Calculated properties

| compound | space group | case | theory | remark | result | observed |
|---|---|---|---|---|---|---|
| Bi | Pnma | at 4 GPa | PBEsol | - | maximum first-shell bond length around bismuth 3.211 Å; change in cell volume -8.489 % | - |
| YCo3 | R-3m, rhombohedral | - | PBEsol | - | magnetization M 0.8 μB per atom | saturation moment per atom 0.38 μB (crystalline, average Co moment) |
| Cu2ZnSnS4 | Pmn21, orthorhombic | - | r2SCAN | - | unit-cell edge length a 7.608 Å; unit-cell edge length b 6.614 Å; c-axis lattice parameter 6.304 Å; D_calc 4.600 g/cm³; avg. NN distance r_NN 2.316 Å | Cu2ZnSnS4 (kesterite, I-4): density 4.56 g/cm³ |
| NaCl | R3m, rhombohedral | -3% (11-20) biaxial strain | PBEsol+D3 | - | electron effective mass 0.47 m0 | - |
| C7H6N4S3 | P-1, triclinic | - | PET-MAD-S 1.6+D3(BJ) (machine-learned potential) | - | volume per atom 12 A^3/atom | volume 12.04 Å³/atom (100 K, diffraction) |
| CoIrAgCu | Pmm2, orthorhombic | - | PBEsol+DMFT | - | computed band gap E_g 0.0 eV | - |
| Ta2FeCu | P4/mmm, tetragonal | at the lattice parameters of Hf2FeCu | r2SCAN | - | bulk modulus K 135 GPa | - |
| FePdB2 | Imma, orthorhombic | spins antiparallel between neighbouring (010) planes | r2SCAN | - | DOS within ~0.4 eV of E_F 0.379 states/eV per atom; maximum spin magnetic moment on a single atom 1.664 μ_B | - |
| YZn4Ga | Cmmm, orthorhombic | - | HSE06 | doubtful: it includes the strain energy of another functional's geometry | formation enthalpy -0.3 eV/atom | - |
| HgGaBr4 | P-1, triclinic | - | rev-vdW-DF2 | - | formation enthalpy -0.9 eV/atom | - |
| Ag2Sb2MnSe6 | C2, monoclinic | C2 atomic arrangement with 44% mixed pairs | r2SCAN | - | D_calc 6.222 g/cm³; avg. NN distance r_NN 2.687 Å; unit-cell edge length a 13.35 Å; unit-cell edge length b 11.78 Å; c-axis lattice parameter 6.799 Å; angle between the a and c axes of the conventional cell 99.54 ° | - |
| ordered Sr0.5Ca0.5O2 | C2/m, monoclinic | - | PBEsol | - | bulk modulus K 81 GPa | - |
| CrRuFe2P4 | Pm | - | r2SCAN+SOC | - | magnetization M 0.3 μB per atom | - |
| GeH3BCl5PSi | P21/m | at 1 GPa | HSE06+D3(BJ) | - | electron effective mass 1.74 m0 | - |
| K2CdGeTe4 | I-42m, tetragonal | - | HSE06 | - | electron effective mass 0.34 m0 | - |
| CaLaAuCd | F-43m, cubic | - | PET-OMAD-S (machine-learned potential) | - | bulk modulus K 55 GPa | - |
| C8H10N2O6 | P1 | at 4.5 GPa | r2SCAN+rVV10 | doubtful | electron effective mass 3.55 m0 | - |
| NbVSe4 | Pm, monoclinic | - | r2SCAN+D3(BJ) | - | volume per atom 21 A^3/atom | - |
| CdSnAsP | C2, monoclinic | C2 atomic arrangement with 67% mixed pairs | PET-OMat-S (machine-learned potential) | - | volume per atom 28 A^3/atom | - |
| Ge2BiIn3Te8 | Pm | - | r2SCAN+rVV10 | - | formation enthalpy -0.3 eV/atom | - |
| Cs2WOBr5 | I4mm, tetragonal | - | CHGNet 0.3.0 (machine-learned potential) | without LO-TO splitting | highest Γ-point phonon frequency 795 cm-1 | - |
| CoRhAl | P3m1, trigonal | - | PBEsol | - | v_t (polycrystal) 3.470 km/s; Debye temperature from elastic wave velocities 489.7 K | - |
| BaCdCu2P2 | P-3m1 | - | rSCAN | doubtful: it includes the strain energy of another functional's geometry | formation enthalpy -0.5 eV/atom | - |
| NiAl2 | Fm-3m | - | LDA | - | volume per atom 15 A^3/atom | - |